{"compound": "RuCuAl2", "space_group": "Cmme", "system": "(110) surface, 4.3 Å film", "method": "PBE", "work function φ [eV]": 4.6}
{"compound": "LaMnSi2", "space_group": "Cmcm", "method": "PBE", "mean atomic volume [Å3/atom]": 19, "lab value": "volume 18.86 Å³/atom (293 K, diffraction)"}
{"compound": "ThSiS", "space_group": "I4/mmm", "system": "phosphorus-on-sulfur substitution (PS), site fraction 1/10", "method": "PBEsol", "D(E) averaged from about 0.4 eV below to about 0.4 eV above E_F [states/eV per atom]": 0.236}
{"compound": "ordered InSe0.5S0.5", "space_group": "Pmn2_1", "system": "(100) face, 4.0 Å thin film", "method": "PBEsol+D3", "E_vac − E_CBM [eV]": 4.1}
{"compound": "Si3N4", "system": "(0001) surface slab, thickness ≈ 7 Å", "method": "PBEsol", "E_vac − E_CBM [eV]": 3.9}
{"compound": "ZrRuO4", "space_group": "Cmmm", "system": "neutral Ru vacancy, 24-atom cell", "method": "HSE06+D3(BJ)-ATM", "remark": "doubtful: the moment doesn't fit the electron count, so bands are partly filled on this k-mesh", "calculated electronic gap between occupied and empty levels [eV]": 0.000, "cell spin magnetic moment [μ_B]": 1, "largest single-site spin moment (m_max) [μ_B]": 1.516}
{"compound": "chalcopyrite CuInSe2", "space_group": "I-42d", "system": "neutral vacancy on the copper sublattice (VCu), 32 atoms per supercell, pure elements as reference", "method": "MACE-MPA-0+D3(BJ) (machine-learned potential)", "formation energy [eV]": 0.0}
{"compound": "spinel Zn2SnO4", "space_group": "Fd-3m", "system": "neutral zinc-on-tin antisite (ZnSn), supercell of 28 atoms", "method": "TPSS", "remark": "doubtful", "cell spin magnetic moment [μ_B]": 2, "largest single-site spin moment (m_max) [μ_B]": 0.220}
{"compound": "chalcopyrite CdGeAs2", "space_group": "I-42d", "system": "(110) face, 4.2 Å thin film", "method": "PBEsol", "calculated electronic band gap [eV]": 1.0, "lab value": "bulk CdGeAs2 (I-42d): band gap 0.53 eV (0 K)"}
{"compound": "VMoN2", "space_group": "P-3m1", "system": "(10-10) surface, 7.2 Å film", "method": "r2SCAN", "D(E) averaged from about 0.2 eV below to about 0.2 eV above E_F [states/eV per atom]": 0.633}
{"compound": "Sn2S3Se", "space_group": "Imm2", "system": "N substituting for S (site 3 of 3), 1 in 12", "method": "LDA", "cell spin magnetic moment [μ_B]": 1, "largest single-site spin moment (m_max) [μ_B]": 0.751}
{"compound": "rock-salt PbSe", "space_group": "Fm-3m", "method": "rVV10+SOC", "compression modulus [GPa]": 48, "lab value": "bulk modulus 48.5 GPa"}
{"compound": "VNbSe2S2", "space_group": "P3m1", "system": "bromine-on-selenium substitution (Br_Se) (next to 3 Nb), site fraction 1/8", "method": "rev-vdW-DF2", "substitution energy [eV]": -0.3}
{"compound": "VPBr", "space_group": "P3m1", "system": "2D form, layer count 3", "method": "PBE+D3(BJ)", "cleavage energy E_cl [J/m^2]": 0.6}
{"compound": "CdH2O2", "space_group": "P-3m1", "method": "r2SCAN", "calculated electronic band gap [eV]": 2.2, "lab value": "CdH2O2 (P-3m1): band gap 4.45 eV (nanostructure, 40 nm, optical absorption)"}
{"compound": "ordered Ta0.5Nb0.5P", "space_group": "Cm", "method": "MACE-MPA-0 (machine-learned potential)", "heat of formation [eV per atom]": -0.9}